DFT (LDA) predicts that InGaAs2 (Cm) (+1.6% uniaxial strain along [010]) has a strain energy Es of 1.688 meV atom⁻¹ and a σ_uniaxial (tensile > 0) of 1.347 GPa. PET-OMAD-S (machine-learned potential) gives InGa3Al2N6 (Cm, no. 8) (biaxially strained by +1% in the (001) plane) a V/N of 12 Å³/atom. PET-OMat-S+D3(BJ) (machine-learned potential) predicts that In5Sb4Bi (R3m, no. 160) has a V/N of 36 Å³/atom. Measurements on SiO2 (P3221) at ambient pressure find a volume of 12.57 Å³/atom (diffraction). SevenNet-0 (machine-learned potential) predicts that SiO2 (I4/mmm, no. 139) (at 12 GPa) has a V/N of 16 Å³/atom. DFT-PBEsol predicts that K3LaCl6 (Fm-3m) (remark: doubtful) has a directionally averaged hole effective mass (harmonic mean) of 2.604 m₀. DFT-PBE predicts that Rb2TaCl6 (Fm-3m, no. 225) has a bulk modulus B of 10 GPa. PET-OMAD-S (machine-learned potential) gives CuIn4 (I4/mmm) (remark: without LO-TO splitting) a highest-frequency Γ mode without LO–TO splitting of 126 cm⁻¹. DFT-PBE predicts that Fe3C2 (I4/mmm, no. 139) (biaxially strained by +1.5% in the (001) plane) has a V/N of 9 Å³/atom. WC gives Cd2Zn3S5 (R3m) (-1% biaxial strain in the (11-20) plane) an electron effective mass m* of 0.16 m₀. SevenNet-l3i5 (machine-learned potential) gives TaW3Si8 (Pmmm) (+2% biaxial strain in the (001) plane) a strain energy Es of 14.27 meV atom⁻¹ and a mean biaxial stress (tension positive) of 8.005 GPa. GFN1-xTB (tight binding) gives Ge7Si3 (R3m, no. 160) (remark: doubtful: the gap is so narrow that the bands may be inverted) an electron effective mass m* of 0.32 m₀. DFT-PBEsol gives CuAu-type LiBi a V/N of 23 Å³/atom. BLYP gives IrCuAl5 (Cm) (remark: doubtful: it includes the strain energy of another functional's geometry) an enthalpy of formation of -0.4 eV/atom. In experiments on MnTe (NiAs type, P63/mmc), the ordered moment is 5 μB (for Mn). DFT-PBEsol predicts that rock-salt MnTe (remark: not the ground state) has a mean density of states in a window of roughly ±0.2 eV centred on EF of 0.699 states/eV per atom, a mean Fermi velocity ⟨vF⟩ of 5.444 10⁵ m/s, a spin polarization near the Fermi level of -31.55 % and a max. atomic spin moment ms of 3.993 μ_B. DFT-PBE gives LiFeF4 (Cmmm, no. 65) (remark: not the ground state) a cell length a of 6.468 Å, a unit-cell edge length b of 6.888 Å, a lattice constant c of 3.078 Å, a volumetric mass density of 3.360 g/cm^3 and an average nearest-neighbor distance ⟨dNN⟩ of 1.961 Å. MACE-MPA-0 (machine-learned potential) predicts that SrPbSn2O6 (Amm2, no. 38) (uniaxial strain ∥ [010]: +3%) has a strain energy Es of 6.142 meV atom⁻¹ and a σ_uniaxial (tensile > 0) of 4.533 GPa.